r2SCAN+rVV10 run on film of tetragonal AlInP2(112) [zincblende (110)] on cubic AlAs(110) finished: work of separation = 2.00 J m⁻², shortest interatomic distance across the interface = 2.36 Å, interface dipole Δ = 0.00375 eV
r2SCAN+rVV10 run on film of cubic Ir(100) on face-centered cubic Rh(100), fit 3 finished: work of separation = 6.69 J m⁻², shortest interatomic distance across the interface = 2.70 Å, contact potential difference = 0.549 eV
r2SCAN+rVV10 run on Ni(111) deposited on HfSiO4(100) (remark: this method failed a lab check: a work of adhesion's change between two substrates) finished: work of separation = 1.07 J m⁻², work of adhesion (capped at twice the metal surface energy) = 1.07 J m⁻², wetting angle = 125 deg
r2SCAN+rVV10 run on film of cubic ZnS(111)B on hexagonal Si3N4(0001), fit 2 finished: work of separation = 1.87 J m⁻², shortest interatomic distance across the interface = 1.96 Å, interface dipole Δ = 0.0782 eV
r2SCAN+rVV10 with HSE06 band edges run on orthorhombic ScAlN2(010) [wurtzite (10-10)] on cubic C(100) finished: barrier height for holes going from ScAlN2 to C = -1.29 eV, barrier height for electrons going from C to ScAlN2 = -2.38 eV
r2SCAN+rVV10 run on film of orthorhombic Nb2B3(010) on rhombohedral CdCl2(0001) finished: shortest interatomic distance across the interface = 2.54 Å, interface dipole Δ = -0.519 eV
r2SCAN with HSE06 band edges run on ZrC/CdSe(10-10) (remark: this method failed a lab check: a barrier's change between two contacts on one III–V crystal; this method failed a lab check: a barrier's change between two nitrides or other such compounds on Si or Ge) finished: Schottky barrier height for electrons = -0.144 eV, Schottky barrier height for holes = 1.56 eV
r2SCAN+rVV10 with HSE06 band edges run on bct In(001) contact on t-HfO2(001) (remark: this method failed a lab check: a barrier's change between two metals on one substrate) finished: Schottky barrier height for electrons = 1.10 eV, Schottky barrier height for holes = 5.21 eV
r2SCAN+rVV10 run on I4/mmm In(101) on P63/mmc WS2(0001) (remark: this method failed a lab check: work of separation) finished: work of separation = 0.465 J m⁻²
r2SCAN+rVV10 run on film of rutile-type IrO2(110) on tetragonal MnGa(001) finished: work of separation = 3.85 J m⁻², shortest interatomic distance across the interface = 1.86 Å
r2SCAN+rVV10 with HSE06 band edges run on Pm-3m LaSn3(100) on Fm-3m NaF(100) (remark: this method failed a lab check: a barrier's change between two metals on one substrate) finished: Schottky barrier height for electrons = 1.90 eV, Schottky barrier height for holes = 6.94 eV
r2SCAN+rVV10 run on film of trigonal La2O2S(0001) on trigonal CaMg2N2(10-11), fit 4 finished: work of separation = 1.01 J m⁻², shortest interatomic distance across the interface = 1.97 Å, interface dipole Δ = -0.0217 eV
r2SCAN+rVV10 run on Fm-3m Au(110) on C2/c LiTa3O8(110) finished: shortest interatomic distance across the interface = 2.37 Å, interface dipole Δ = 1.21 eV
r²SCAN run on monoclinic PbY2HfTa2O12 (space group P2/c, #13) finished: modulus of rigidity (G) = 57 GPa, Young's modulus E = 147 GPa
r2SCAN+rVV10 run on film of cubic TiN(100) on tetragonal Mn2Au(001) finished: work of separation = 1.78 J m⁻², shortest interatomic distance across the interface = 1.95 Å, contact potential difference = -1.12 eV
r2SCAN+rVV10 with HSE06 band edges run on cubic CaF2(110) on scheelite-type CaWO4(001), fit 3 finished: barrier height for holes going from CaF2 to CaWO4 = -1.53 eV, barrier height for electrons going from CaWO4 to CaF2 = 2.38 eV
r2SCAN+rVV10 run on Fm-3m Pd(110) on F-43m BAs(110) finished: shortest interatomic distance across the interface = 2.07 Å, interface dipole Δ = -0.280 eV
r2SCAN+rVV10 run on film of trirutile-type MgTa2O6(100) on tetragonal AuI(001) finished: work of separation = 0.183 J m⁻², shortest interatomic distance across the interface = 3.11 Å, interface dipole Δ = 0.0566 eV
r2SCAN+rVV10 run on Pbcn Mo2C(010) on P42/mnm ZnF2(100) (remark: this method failed a lab check: work of separation) finished: work of separation = 1.88 J m⁻²
r2SCAN+rVV10 with HSE06 band edges run on Ima2 Ca2Ga2O5(010) on Cmc21 Gd3GaO6(110) (remark: 4f levels left out) finished: barrier height for holes going from Ca2Ga2O5 to Gd3GaO6 = 0.297 eV, barrier height for electrons going from Gd3GaO6 to Ca2Ga2O5 = -1.02 eV
r2SCAN+rVV10 run on Fm-3m Al(100) on Fd-3m ZnRh2O4(100) finished: shortest interatomic distance across the interface = 1.79 Å, interface dipole Δ = -0.490 eV
r2SCAN+rVV10 with HSE06 band edges run on P-3m1 MgBr2(0001) on R3m ZrCl2(0001) finished: barrier height for holes going from MgBr2 to ZrCl2 = -3.53 eV, barrier height for electrons going from ZrCl2 to MgBr2 = 0.559 eV
r2SCAN+rVV10 run on Fe(110) deposited on HfGeO4(001) finished: interfacial separation = 1.22 Å
r2SCAN+rVV10 with HSE06 band edges run on I-42m Cu2HgSiTe4(001) on Fm-3m PbS(100) finished: barrier height for holes going from Cu2HgSiTe4 to PbS = 0.351 eV, barrier height for electrons going from PbS to Cu2HgSiTe4 = 0.601 eV
a dielectric-dependent hybrid + SOC run on β-(AlxGa1−x)2O3 (x = 0.125)/β-(AlxIn1−x)2O3 (x = 0.75) heterojunction on β-Al0.5Ga1.5O3(001) finished: barrier height for electrons going from β-Al0.25Ga1.75O3 to β-Al1.5In0.5O3 = 0.548 eV, calculated band gap E_g of β-Al0.25Ga1.75O3 = 5.35 eV, calculated band gap E_g of β-Al1.5In0.5O3 = 6.14 eV
r2SCAN+rVV10 with HSE06 band edges run on phosphorene monolayer supported on TaS2 (remark: this method failed a lab check: a barrier's change between two contacts, against spectra) finished: Schottky barrier height for electrons = 1.36 eV, Schottky barrier height for holes = 0.160 eV
r2SCAN+rVV10 run on orthorhombic ZrTa2C2 (space group Immm, #71) finished: r2SCAN+rVV10 work of adhesion W_ad with Cu(111) = 3.67 J m⁻², wetting ratio with the copper (111) surface calculated using r2SCAN with the rVV10 van der Waals correction = 0.99
r2SCAN+rVV10 with HSE06 band edges run on trigonal SiO2(10-10) on α-SrTa2O6(100) finished: barrier height for holes going from SiO2 to SrTa2O6 = -0.713 eV, barrier height for electrons going from SrTa2O6 to SiO2 = 2.35 eV
r2SCAN+rVV10 with HSE06 band edges run on tetragonal SnO2(101) on tetragonal ZnF2(101), fit 3 finished: barrier height for holes going from SnO2 to ZnF2 = 1.25 eV, barrier height for electrons going from ZnF2 to SnO2 = -2.05 eV
r2SCAN+rVV10 run on tetragonal tellurium trioxide (TeO3) (space group P42/mnm, #136) finished: volume = 12 Å³/atom [lab value: TeO3 (R-3c): volume 11.35 Å³/atom (diffraction)]
r2SCAN+rVV10 with HSE06 band edges run on cubic NaF(100) on anti-Ruddlesden-Popper Na4OI2(001), fit 2 finished: barrier height for holes going from NaF to Na4OI2 = -3.26 eV, barrier height for electrons going from Na4OI2 to NaF = 1.85 eV
r2SCAN+rVV10 run on Rh(001) deposited on WO3(−101) finished: interfacial separation = 1.58 Å